DFT results

When rock salt zinc oxide is calculated with SevenNet-l3i5 (machine-learned potential), the highest Γ-point phonon frequency of the simulation cell is 411.6 1/cm.

When B2 nickel monoaluminide is calculated with LDA (remark: doubtful: it includes the strain energy of another functional's geometry), the E_f is -0.7 eV/atom. As measured, NiAl (Pm-3m) has a formation enthalpy of -118 kJ/mol (β′, 298 K).

When the (010) surface of Bi2Sb2S3Te3 in Cm (4.1 Å film) is calculated with PBEsol, the electron affinity χ is 3.6 eV.

We ran HSE06@PBE on a sheet of 3R-MoSe2 in R3m (2 layers) and found that its calculated Eg is 1.7 eV. As measured, MoSe2 (3-layer polytype, R3m) has an optical gap of 1.51 eV (nanostructure, 2 layers, photoluminescence).

When the (001) rock salt rubidium fluoride surface (d_slab = 14.4 Å) is calculated with PBEsol, the surface energy is 0.2 J/m^2.

We ran PBEsol on a neutral vacancy on the N sublattice in rock salt scandium nitride in Fm-3m (54-atom simulation cell, Sc-rich chemical potentials) (remark: doubtful: it includes the strain energy of another functional's geometry) and found that its defect formation energy is -0.8 eV.

When a neutral Ge interstitial in 4H-Ge in P63/mmc (32-atom cell) is calculated with PBE (remark: doubtful: the moment doesn't fit the electron count, so bands are partly filled on this k-mesh), the calculated energy of the lowest unoccupied state relative to the highest occupied state is 0.000 eV.

When a Br-on-S substitution in ordered ZnS0.5Se0.5 in P3m1 ((0001)-oriented, in-plane biaxial strain of +1%, 1 of 9 sites doped) is calculated with PBE, the lattice parameter along the a axis is 3.985 Å, the c is 6.501 Å, the mean dopant-site bond length (CN = 4) is 2.715 Å and the ΔV_atom/V_atom is 0.901 %.

When the (11-20) Al4PBi2Sb surface in P3m1 (d_slab = 10.8 Å) is calculated with r2SCAN, the calculated Eg is 1.0 eV.

We ran r2SCAN on the (010) Pt3NiSi4 surface in P2_1/m (d_slab = 5.3 Å) and found that its E_vac − EF is 4.8 eV.

We ran PET-MAD-S 1.6 (machine-learned potential) on the (010) surface of WTiO4 in Cmmm (13.9 Å film) and found that its surface energy is 0.9 J/m^2.

We ran PET-OMat-S (machine-learned potential) on a Zr-on-vanadium substitution in rock salt vanadium carbide in Fm-3m (substitution level 1/16) and found that its substitution energy E_sub is 0.3 eV.

We ran PBE on Yb4SO3 in Pm-3m and found that its average high-frequency dielectric constant is 4.478, its n_avg (long-wavelength limit, mean over directions) is 2.116 and its birefringence (ne − no) is 0.000.

We ran PBE on Co3Au in Pm-3m and found that its net spin moment is 1.3 μ_B/atom.

When the (11-20) L11 PtPd surface (d_slab = 5.6 Å) is calculated with PET-OMat-S (machine-learned potential), the surface energy is 1.8 J/m^2.

When the (001) anatase-type zirconia surface (d_slab = 13.5 Å) is calculated with LDA, the electron affinity χ is 3.4 eV. As measured, ZrO2 (phase not stated) has an electron affinity of 2.4 eV.

We ran MACE-MPA-0 (machine-learned potential) on In2ScN3 in Cmc2_1 and found that its volume per atom is 16 Å^3/atom.

When a neutral vacancy on the Al sublattice (site 4 of 4) in ordered In0.2Al0.8Sb in Cm (30-atom host supercell) is calculated with PBEsol, the average nearest-neighbor outward relaxation at the defect site is -0.505 Å and the largest atomic shift in the host crystal is 2.011 Å.

We ran EAM (force field) on the (0001) sodium surface in P6_3/mmc (d_slab = 12.4 Å) and found that its surface energy is 0.1 J/m^2. Experimentally, Na (Im-3m) has a mean surface energy of 0.28 J/m².

When the (010) surface of AgCuSnSe3 in Cm (4.1 Å film) is calculated with PBE (remark: doubtful: it includes the strain energy of another functional's geometry), the surface energy is 0.2 J/m^2.

We ran CHGNet 0.3.0 (machine-learned potential) on the (11-20) CuPt-type In0.5Al0.5P surface (d_slab = 4.0 Å) and found that its surface energy is 0.4 J/m^2.

When Ag2CuIn in P3m1 is calculated with PET-OMAD-S (machine-learned potential), the G_VRH is 26.42 GPa, the E_Hill is 72.82 GPa, the single-crystal elastic constant C11 is 129.7 GPa, the single-crystal elastic constant C12 is 82.91 GPa, the single-crystal elastic constant C13 is 79.79 GPa and the single-crystal elastic constant C33 is 152.3 GPa.

We ran PBEsol on CaSbAsO6 in P312 and found that its vt (polycrystal) is 3.463 km/s and its θD^el is 495.2 K.

When the (110) surface of InTe in Fm-3m (17.4 Å film) is calculated with revPBE+D3(BJ) (remark: doubtful), the surface energy is 0.7 J/m^2.

When PtSSe in P3m1 is calculated with PBE+D3(BJ), the lattice parameter along the a axis is 3.637 Å and the c is 10.33 Å.

When the (11-20) Al3N2As surface in P3m1 (d_slab = 4.9 Å) is calculated with PBE, the electron affinity χ is 4.1 eV.

We ran PBEsol on the (010) surface of Nb2SnS in Imm2 (3.5 Å film) and found that its mean density of states in a window of roughly ±0.2 eV centred on EF is 0.961 states/eV per atom.

We ran PBEsol on InGa3N3As in Cm and found that its E_f is -0.1 eV/atom.

We ran PBEsol on a two-dimensional (2D) nanosheet of Ge4H and found that its calculated minimum direct band gap is 0.337 eV.

When SnSi7 in P-43m is calculated with BLYP, the alloy formation energy referenced to the Fd-3m phases of silicon and tin is 96.40 meV per atom.

We ran PBEsol on the (10-10) Ti2CN surface in R-3m (d_slab = 5.2 Å) and found that its mean density of states in a window of roughly ±0.2 eV centred on EF is 0.641 states/eV per atom.

We ran rev-vdW-DF2 on a Sb-on-Se substitution (site 2 of 4) in NbSeTe in P3m1 (dopant: Sb, 25%) and found that its mean density of states in a window of roughly ±0.4 eV centred on EF is 0.829 states/eV per atom.